First-principles data

monoclinic Be2Cs2PtSe4 in C2/m, spin polarization neglected by r²SCAN+rVV10 -> volume 25 Å³/atom
tetragonal CrF6Zr in I4/mmm by r²SCAN+rVV10 -> formation energy -3.5 eV/atom
tetragonal Nb9Se in P4/mmm by r²SCAN+rVV10 -> magnetic moment 0.0 μB/atom
CoSnO3 in R-3 by r²SCAN+U -> volume 11 Å³/atom
tetragonal As2BaPdZn in I4/mmm by PBE -> density 6.56 g/cm³, energy above competing phases 45 meV/atom, cohesive energy 3.23 eV/atom, states at Fermi level 0.31 per eV per atom
tetragonal Cl10Cs3NW2 in I4/mmm by r²SCAN+U+rVV10 -> density 3.92 g/cm³, energy above competing phases 52 meV/atom
hexagonal AsGeLi5Zn in P-6m2, spin polarization neglected by r2SCAN -> volume 16 Å³/atom
monoclinic CrI4La2O2 in P21/m by r²SCAN+U -> density 5.18 g/cm³, energy above competing phases 9 meV/atom
orthorhombic BaCl3Cs in Pnma by r²SCAN+rVV10 -> formation energy -2.7 eV/atom
orthorhombic AgC4N3 in Ima2 by r2SCAN -> volume 16 Å³/atom
triclinic CuMnO3 in P-1 by HSE06 -> magnetic moment 0.4 μB/atom
monoclinic GeKSe4Sm in P21 by PBE -> volume 30 Å³/atom [experimental value: volume = 28.80 Å³/atom (298 K, diffraction)]
LuZrPt2Pb in P42/mnm by r2SCAN -> density 13.97 g/cm³, energy above competing phases 53 meV/atom, cohesive energy 5.87 eV/atom, states at Fermi level 0.45 per eV per atom
tetragonal B4Ir4Y in P42/nmc by r2SCAN -> density 13.93 g/cm³, cohesive energy 6.93 eV/atom, states at Fermi level 0.368 per eV per atom
orthorhombic FeP2RbZn in Cccm by r²SCAN linear response, mean field -> mean-field Néel temperature by linear response 2107 K
hexagonal Si in P6122 by HSE06 -> computed band gap 2.1 eV [experimental value: Si (diamond cubic, Fd-3m): band gap = 1.1 eV]